Computed values

When the (11-20) surface of indium gallium phosphide InGaP2 [P3m1] (slab thickness = 6.0 Å) is calculated with r2SCAN+D3(BJ), the ionisation energy is 5.7 eV. When Ti2SiGe [C2/m] is calculated with PBEsol, the volume per atom is 15 Å³/atom. We ran PBEsol on the (110) surface of PtNi4Al5 intermetallic [P4/mmm] (slab thickness = 6.1 Å) and found that its mean NN distance is 2.458 Å, its height difference between the highest and lowest nuclei in the film is 4.401 Å and its minimum nearest-neighbour distance is 2.382 Å. When the (110) surface of CrFeCoZn intermetallic [F-43m] (slab thickness = 4.1 Å) is calculated with LDA, the work function is 4.4 eV. When the tantalum niobium tungsten carbide TaNbW2C4 [P3m1] is calculated with AM05, the mean density of states in a window of roughly ±0.4 eV centred on EF is 0.355 states/eV per atom. When a neutral O vacancy (next to 1 Ge and 1 Zr) in Zr2GeSiO8 [P-4m2] (24-atom cell, from the pure elements) is calculated with PBEsol, the ΔEf is 4.1 eV. We ran PBEsol on a (100) film of LaCoSi (about 8 Å thick (on the ordered crystal's own axes)) and found that its mean density of states in a window of roughly ±0.2 eV centred on EF is 0.570 states/eV per atom. When substitutional Sb on the Pb site (Sb_Pb) in lead cadmium telluride PbCdTe2 [R-3m] (substituted fraction x = 1/7) is calculated with SevenNet-l3i5 (machine-learned potential), the substitutional energy is 0.7 eV. We ran PBE on CrB-type SrSi and found that its volume per atom is 28 Å³/atom. When it is measured, the volume is 27.64 Å³/atom (diffraction). We ran PBEsol on the (110) surface of B1 InN (slab thickness = 11.5 Å) and found that its mean NN distance is 2.268 Å, its height difference between the highest and lowest nuclei in the film is 9.787 Å and its minimum nearest-neighbour distance is 2.194 Å. When orthorhombic NiGe [Pnma] is calculated with SevenNet-0 (machine-learned potential), the volume per atom is 14 Å³/atom. Measurements on it find a volume of 13.40 Å³/atom (diffraction). We ran PBEsol on the (100) surface of Ca3Au [Pnma] (7.8 Å film) and found that its E_surf is 0.6 J/m2. We ran PBEsol on Ni2CuZn intermetallic [Fm-3m] and found that its cell parameter a is 5.627 Å. When the (11-20) surface of layered LiMoO2 [R-3m] (6.9 Å film) is calculated with revPBE, the work function is 3.2 eV. We ran r2SCAN on a freestanding sheet of GeBiSbTe4 [R3m] (number of layers: 2) (remark: doubtful) and found that its ionisation energy is 5.3 eV. When a neutral Se-on-W antisite defect (Se_W) in WMoSe3Te [P3m1] (simulation box of 24 atoms) is calculated with PBEsol, the calculated HOMO-LUMO energy gap ΔEHL is 0.000 eV. We ran rev-vdW-DF2 on a freestanding sheet of Ge3SSeTe [P3m1] (1-layer slab) and found that its cleavage energy Ecl is 0.9 J/m2. We ran LDA on the (11-20) surface of scandium copper indium oxide ScCu2InO4 [P-3m1] (slab thickness = 6.4 Å) and found that its E_surf is 1.1 J/m2. When a neutral Pt-on-Si antisite defect (Pt_Si) in hafnium platinum silicide HfPtSi [Pnma] (24-site supercell, all Δμ = 0 relative to the elemental phases) is calculated with PBE, the ΔEf is 1.2 eV. We ran LDA on the tantalum niobium vanadium nitride Ta4NbVN6 [P3] and found that its heat of formation is -1.5 eV atom⁻¹. When SrMgCuSb2 [P3m1] is calculated with PBEsol, the heat of formation is -0.4 eV atom⁻¹. We ran PBE+D3(BJ) on a freestanding sheet of VSSe [P6_3mc] (number of layers: 3) and found that its mean density of states in a window of roughly ±0.2 eV centred on EF is 0.804 states/eV per atom. When the (010) surface of Al3Ga3As4Sb2 [Cm] (slab thickness = 12.5 Å) is calculated with r2SCAN, the ionisation energy is 4.9 eV. When the (110) surface of ZrTiO4 [C2/m] (3.6 Å film) is calculated with PBEsol, the E_surf is 0.6 J/m2. When ScGa3O6 [R3] is calculated with PBE (remark: doubtful: it includes the strain energy of another functional's geometry), the heat of formation is -2.2 eV atom⁻¹. We ran r2SCAN on the (001) surface of Pd [Fm-3m] (7.8 Å film) and found that its mean density of states in a window of roughly ±0.2 eV centred on EF is 1.998 states/eV per atom. When a freestanding sheet of β-GaS [P6_3/mmc] (1-layer slab) is calculated with PBE+D3(BJ), the cleavage energy Ecl is 0.3 J/m2. When a freestanding sheet of Bi2Sb2Se3Te3 [Cm] (1-layer slab) is calculated with vdW-DF-C09 (remark: doubtful), the electron affinity (EA) is 4.9 eV. We ran PET-OMAD-S (machine-learned potential) on a neutral P vacancy in TiP [Fm-3m] (32-atom cell, P-rich) and found that its ΔEf is 2.6 eV. We ran PBE+D4 on the (110) surface of Rb2BrI [P4/mmm] (slab thickness = 17.7 Å) and found that its ionisation energy is 5.7 eV. We ran PBE on the (11-20) surface of Si2CGe [P3m1] (slab thickness = 6.8 Å) (remark: doubtful: it includes the strain energy of another functional's geometry) and found that its E_surf is 0.2 J/m2. We ran PET-OMat-S (machine-learned potential) on CsRbTi4C2P2 [I4mm] and found that its heat of formation is -0.4 eV atom⁻¹.